Simulation summary

Ga4GeSb2Te in I-42m; HSE; calculated bandgap 0.9 eV
AgHg2AlS4 (silver mercury aluminum sulfide) in I-42m; HSE; calculated bandgap 1.6 eV
CuTi8Sn7F48 (copper titanium tin fluoride) in I4/mmm; PBE0; calculated bandgap 3.1 eV
Cs2CaSe2 (cesium calcium selenide) in Ibam; HSE; calculated bandgap 3.2 eV
Ba16Ti7SiSe32 in Cm; HSEsol; calculated bandgap 2.7 eV
BaPdTeO6 in P312; r²SCAN; calculated bandgap 2.0 eV
AlB2-type thorium disilicide; r²SCAN; calculated bandgap 0.0 eV [expt.: band gap 0 eV (β, a metal, no gap)]
clinopyroxene zinc metasilicate; HSE; calculated bandgap 5.6 eV
MnTi15S32 (manganese titanium sulfide) in Cm; HSE; calculated bandgap 0.4 eV
Tl2SnSb2Te6 in P-31m; HSE; calculated bandgap 0.0 eV
In3AsSe3 in Cm; HSE; calculated bandgap 0.9 eV
Mg8Be7SnTe16 (magnesium beryllium tin telluride) in P1, no spin; HSEsol; calculated bandgap 1.5 eV
ordered GaAs0.75P0.25 in P-43m; r2SCANh; calculated bandgap 1.8 eV [expt.: GaAs0.75P0.25 (alloy, F-43m): band gap 1.72 eV (film, photoluminescence)]
K2PdS2 (potassium palladium sulfide) in Immm; HSE; calculated bandgap 2.3 eV
ordered BeSnAs0.5P1.5 in C2; DD-RSH-CAM with spin-orbit coupling; calculated bandgap 1.5 eV
Al7V24BO72 in P-1; HSE; calculated bandgap 3.7 eV
calcium scandate in Pnma; DD-RSH-CAM; calculated bandgap 6.7 eV
Tl2SrO4 (thallium strontium oxide) in Pnma; HSE; calculated bandgap 1.2 eV
BaSn2O3 (barium tin oxide) in C2/c; HSE; calculated bandgap 1.7 eV
intermetallic Mg3Pd2Ga9 in Immm; r2SCAN+rVV10; calculated bandgap 0.0 eV
Rb2SnAs2Se6 in P-3; HSE; calculated bandgap 1.3 eV
rhombohedral bismuth ferrite in R3c; r2SCAN+U; calculated bandgap 2.6 eV
ErCuW2O8 (erbium copper tungsten oxide) in P-1; HSE (remark: 4f levels left out); calculated bandgap 2.5 eV
Y4ThN5 (yttrium thorium nitride) in I4/m; r²SCAN; calculated bandgap 0.0 eV